Formula & Symmetry & Case & Functional & Remark & Result & lab value \\
\hline
B$_{2}$GeMnO$_{6}$ & #148 & temperature: 300 & Boltzmann equation in PET-OMat, on a structure that the potential relaxed and DFT didn't & - & phonon ⟨Γ/ω⟩ at 300 K (MLIP, BTE) 1.26 %; wave-like tunneling fraction of κ$_{L}$ at 300 K from the Boltzmann transport equation with a machine learning potential 2.68 %; relative weight of the four-phonon channel in the scattering of phonons that carry heat, from MLIP-based Boltzmann transport at 300 K 4.1 %; phonon mean free path at 50% cumulative lattice thermal conductivity at 300 K (BTE, machine-learning potential) 33.8 nm & - \\
Sr3Nb3Mo4S14F3 & P-6 & temperature: 300 & Boltzmann equation in PET-MAD, on a structure that the potential relaxed and DFT didn't & - & mean lattice thermal conductivity κ$_{L}$ at 300 K (BTE, machine learning potential) 2.83 W/(m K); BTE-calculated κ$_{latt}$ in the direction of easiest heat flow at 300 K (ML interatomic potential) 4.02 W/(m K); min. principal κ$_{L}$ (300 K, BTE, MLIP) 0.46 W/(m K); lattice thermal conductivity anisotropy ratio κ$_{max}$/κ$_{min}$ at 300 K (BTE, machine-learned potential) 8.66; average lattice thermal conductivity without isotope scattering at 300 K from the Boltzmann transport equation with a machine-learned interatomic potential 3.12 W/(m K); phonon ⟨Γ/ω⟩ at 300 K (MLIP, BTE) 1.53 % & - \\
TlIn2I3 & P-3m1 & - & HSE06, on the structure from r²SCAN+rVV10 & - & electronic contribution to the relative permittivity at the HSE06 level 7.12 & - \\
SbSe & #64 & - & r²SCAN+rVV10 & - & shear modulus of elasticity 17 GPa; Young's modulus of elasticity 43 GPa & - \\
AgCdSbSe$_{4}$ & #82 & - & r²SCAN+rVV10 & - & net magnetic moment μ 0.0 μB per atom & - \\
AsGaHI & #31 & - & HSE06+D3 & - & net magnetic moment μ 0.0 μB per atom & - \\
hafnium molybdate & #12 & temperature: 300 & r²SCAN+rVV10 & - & lattice thermal conductivity along the most conductive direction at 300 K (BTE, r2SCAN) 3.29 W/(m K); direction-averaged phonon thermal conductivity of the isotopically pure crystal at 300 K from the Boltzmann transport equation with r2SCAN 2.36 W/(m K); Γ$_{4ph}$/Γ$_{total}$ of heat-carrying phonons at 300 K (r2SCAN, BTE) 20.0 %; Λ$_{50}$ at 300 K (phonon BTE, r2SCAN) 12.8 nm; r2SCAN phonon thermal conductivity in the a direction at 300 K from Boltzmann transport theory 2.20 W/(m K); κ$_{lat}$,b (300 K, BTE, r2SCAN) 3.29 W/(m K) & - \\
TlCu2SbS4 & C222 & - & HSE06 hybrid DFT & - & ΔE$_{f}$ -0.3 eV/atom & - \\
AlAuSiTe$_{4}$ & #82 & - & HSE06+D3 & - & cell volume per atom 28 Å3/atom & - \\
Si12C13P & I-4 & (152) surface & r2SCAN meta-GGA & - & surface energy 2.9 J m⁻² & - \\
BaPtO3 & P63cm & temperature: 300 & r2SCAN meta-GGA & - & phonon thermal conductivity along the c axis at 300 K from r2SCAN Boltzmann transport calculations 23.54 W/(m K) & - \\
Ru$_{3}$Ta$_{4}$ & #166 & - & DFT (PBEsol) & - & B$_{0}$ 253 GPa & - \\
Au$_{12}$Ba & #226 & - & r2SCAN meta-GGA & - & B$_{0}$ 112 GPa & - \\
CaPb$_{3}$Te$_{4}$ & #221 & - & r²SCAN+rVV10 & - & min. optical phonon freq. 27 cm⁻¹; wavenumber of the highest vibrational mode at the Brillouin zone center with TO–LO splitting 159 cm⁻¹ & - \\
anti-La2O3-type magnesium nitride & - & - & HSE06 hybrid DFT & - & ΔE$_{f}$ -0.7 eV/atom & Mg3N2 (cubic, Ia-3): formation enthalpy = -461 kJ/mol \\
LiNbO3-type nickel(II) titanate & - & - & r²SCAN+U & - & net magnetic moment μ 0.0 μB per atom & NiTiO3 (R-3): saturation moment per atom = 0.446 μB (in a saturating field, 1.5 K, pulsed-field magnetisation) \\
Cu$_{4}$Re$_{6}$S$_{8}$Te$_{3}$ & #167 & - & MPB, on r²SCAN with the gap of HSE06 & - & minimum pitch between two waveguides at 1310 nm 917 nm & - \\
K8LiTe & P-3m1 & - & r2SCAN meta-GGA & - & density 1.17 g/cm^3; formation energy with respect to competing phases 22 meV per atom; cohesion energy 1.42 eV/atom; DOS at E$_{F}$ 0.54 per eV per atom & - \\
BeAl2SiS6 & Cmc21 & - & HSE06+D3 & - & net magnetic moment μ 0.0 μB per atom & - \\
strontium magnesium molybdate & #87 & - & r²SCAN+U & - & density 5.28 g/cm^3; formation energy with respect to competing phases -35 meV per atom & - \\
Bi8SiF6 & P1 & (01-1) surface & r2SCAN meta-GGA & - & surface energy 0.1 J m⁻² & - \\
BeLiP & #186 & - & TASK & - & calculated direct–fundamental bandgap difference (TASK) 0.56 eV & - \\
Ba3Cu26O16 & R32 & temperature: 300 & r²SCAN+U & - & largest principal value of the r2SCAN+U BTE lattice thermal conductivity tensor at 300 K 0.75 W/(m K); average κ$_{L}$ at 300 K without isotope scattering (r2SCAN+U, phonon BTE) 0.72 W/(m K); r2SCAN+U BTE 4ph share of heat-carrying phonon scattering at T = 300 K 17.4 %; mean free path at which the normalized cumulative κ$_{ph}$ reaches 0.5 at 300 K in r²SCAN+U BTE calculations 8.7 nm; κ$_{ph}$,a (300 K, r2SCAN+U BTE) 0.70 W/(m K); r2SCAN+U phonon thermal conductivity in the b direction at 300 K from the Boltzmann transport equation 0.70 W/(m K) & - \\
LiPSe$_{4}$Zn & #82 & - & at 0 K, r²SCAN+rVV10 & - & largest linear electro-optic coefficient at constant strain 4.43 pm/V; clamped n³r along the optimal direction 58.0 pm/V; maximum ratio of clamped n³r to the dielectric constant in the field direction 7.17 pm/V & - \\
CdNa$_{4}$P$_{2}$ & #166 & - & r²SCAN+rVV10 & - & net magnetic moment μ 0.0 μB per atom & - \\
Co$_{2}$Ge$_{5}$Li$_{3}$Ni$_{3}$ScTi$_{4}$ & #1 & - & Boltzmann transport at a constant relaxation time (r²SCAN's bands fitted to HSE06's, with spin-orbit coupling) & - & peak thermoelectric power factor (PF) for electrons at 600 K with a constant relaxation time of 10 fs 24.9 μW/(cm K²); n-type PF_max (best axis, 600 K, τ = 10 fs) 37.9 μW/(cm K²); p-type PF_max (600 K, τ = 10 fs) 53.8 μW/(cm K²); peak thermoelectric power factor (PF) for holes along the most favourable axis at 600 K with a constant relaxation time of 10 fs 64.4 μW/(cm K²); electron conductivity effective mass at n = 10²¹ cm⁻³ and 600 K 1.93 m0; thermoelectric power for 10²¹ electrons/cm³ at 600 K assuming a constant relaxation time -130 μV K⁻¹ & - \\
hafnium pentatelluride & #63 & - & HSE06 with spin-orbit coupling & - & SOC-included electronic gap at the HSE06 level 0.05 eV & - \\
NaBa3Nd3Si6O20 & Ama2 & - & HSE06 hybrid DFT & 4f levels left out & calculated band gap 6.3 eV & - \\
kesterite Cu2ZnGeS4 & I-4 & temperature: 300 & r2SCAN meta-GGA & - & phonon thermal conductivity along the c axis at 300 K from r2SCAN Boltzmann transport calculations 8.39 W/(m K) & - \\
GaMn$_{2}$NiO$_{6}$ & #1 & - & r²SCANh & - & calculated band gap 0.8 eV & - \\
o-zirconium(IV) nitride & - & - & HSE06 hybrid DFT & - & ΔE$_{f}$ -1.7 eV/atom & - \\
Ge3P5 & C2/m & (001) surface & r2SCAN meta-GGA & - & VBM depth below vacuum 5.5 eV & - \\